[LDA] tetragonal PbAgSeF(101) slab (P4/nmm), 11.2 Å thick: electron affinity (EA) = 4.39 eV
[LDA] hexagonal ZnAu3(11-20) slab (P-6m2), 4.4 Å thick: work function Φ = 4.79 eV
[r²SCAN+rVV10] trigonal Ga3In5As8 (P3m1), neutral point defect V_As (next to 4 In), 32 atoms/cell (remark: doubtful): total magnetic moment per cell = 0.335 Bohr magnetons, largest on-site spin moment = 0.025 Bohr magnetons
[PET-MAD-S 1.6 (machine-learned potential)] trigonal Zn2CdMgTe4 (P3m1): formation energy per atom = -0.69 eV per atom
[r2SCAN] In3Ga5N8 (Pm), neutral N vacancy (site 6 of 8), 32-atom cell, from the pure elements: ΔE_f = 2.68 eV
[PBEsol] Ba4PtO6 (R-3c), neutral Ba interstitial, 44-atom cell, from the pure elements: ΔE_f = 2.87 eV
[LDA] MgSc2Sn (P4/mmm): D(E) averaged from about 0.4 eV below to about 0.4 eV above E_F = 0.954 states/eV per atom
[r²SCAN+rVV10] monoclinic Nb2PdTe4Se2 (Cm): formation energy per atom = -0.59 eV per atom
[HISS] orthorhombic In4Ni2MgCa (Amm2): D(E) averaged from about 0.4 eV below to about 0.4 eV above E_F = 0.286 states/eV per atom
[optB88-vdW] NbPtS4 (P-3m1), Cl substituting for S (next to 3 Nb), 1 in 16 (remark: doubtful: it includes the strain energy of another functional's geometry): ΔE_sub = -0.69 eV
[r2SCAN] monoclinic Au3Ni5Co2Fe2 (Cm): net magnetization = 1.16 μ_B/atom
[HSE06] LaPtAuAl2 (P4/nmm) (remark: doubtful: it includes the strain energy of another functional's geometry): formation energy per atom = -1.05 eV per atom
[PET-OMat-S (machine-learned potential)] monoclinic Ag8Pd3 (C2/m) (remark: without LO-TO splitting): maximum zone-center phonon frequency (no LO-TO splitting) = 170 1/cm
[r2SCAN] tetragonal Hf2Si (dihafnium silicide) (I4/mcm), point defect Sn_Si, 1 of 8 replaced: ΔE_sub = 1.63 eV
[MACE-MPA-0 (machine-learned potential)] monoclinic Al2B5N7 (Cm), neutral point defect V_B (site 1 of 3), relative to the pure elements, supercell of 42 atoms (remark: doubtful: it includes the strain energy of another functional's geometry): ΔE_f = 5.34 eV
[HSE06] tetragonal BaZrO3 (barium zirconium oxide) (I4/mcm), point defect Co_Zr, 1 of 6 replaced (remark: doubtful: the moment doesn't fit the electron count, so bands are partly filled on this k-mesh): calculated maximum gap around the Fermi energy = 0.694 eV, calculated highest occupied to lowest unoccupied eigenvalue gap = 0.000 eV, total magnetic moment per cell = 2 Bohr magnetons, largest on-site spin moment = 1.957 Bohr magnetons [experiment: undoped BaZrO3 (perovskite, Pm-3m): band gap 5.0 eV (powder, optical spectroscopy)]
[HSE06] rhombohedral Y3MgN(10-10) slab (R-3c), 7.9 Å thick: D(E) averaged from about 0.2 eV below to about 0.2 eV above E_F = 0.619 states/eV per atom
[r2SCAN] SnZnS2, Cu substituting for Zn in a sheet, 1 in 8: calculated maximum gap around the Fermi energy = 1.624 eV, calculated highest occupied to lowest unoccupied eigenvalue gap = 0.286 eV
[N12] monoclinic SnLa2SrO6(001) slab (P21/c), 9.0 Å thick: ionization potential = 4.87 eV
[PET-OMat-S (machine-learned potential)] monoclinic Ba2Ir2BSn2 (C2/m), point defect Ni_Ir, 1 of 8 replaced: ΔE_sub = 0.72 eV
[HSE06] MoRu4Ni3 (Pmm2), Co substituting for Ru (next to 4 Mo, 4 Ni and 4 Ru), 1 in 16 (remark: doubtful: it includes the strain energy of another functional's geometry): ΔE_sub = 1.05 eV
[r2SCAN] orthorhombic Sn3CuAg11Sb (Pmm2), point defect Li_Ag (site 6 of 6), 1 of 22 replaced: D(E) averaged from about 0.4 eV below to about 0.4 eV above E_F = 0.254 states/eV per atom
[LDA] hexagonal Co3Si (P63/mmc), point defect In_Co, 1 of 18 replaced: D(E) averaged from about 0.4 eV below to about 0.4 eV above E_F = 1.362 states/eV per atom
[PBEsol] monoclinic WAs2 (tungsten diarsenide) (C2/m), point defect Ta_W, dopant: Ta, 25%: D(E) averaged from about 0.4 eV below to about 0.4 eV above E_F = 0.424 states/eV per atom